{"compound": "MnGeN2", "space_group": "Pna21", "system": "Al substituting for Ge, 1 in 8", "method": "SOGGA11", "computed largest spacing between adjacent energy levels near the Fermi level [eV]": 1.041, "computed highest occupied to lowest unoccupied eigenvalue gap [eV]": 0.000, "expt.": "undoped MnGeN2 (Pna21): band gap = 2.5 eV (powder, diffuse reflectance)"}
{"compound": "MgMoN2", "space_group": "P63/mmc", "system": "Sn substituting for Mg, 1 in 8", "method": "HSE06", "computed highest occupied to lowest unoccupied eigenvalue gap [eV]": 0.000}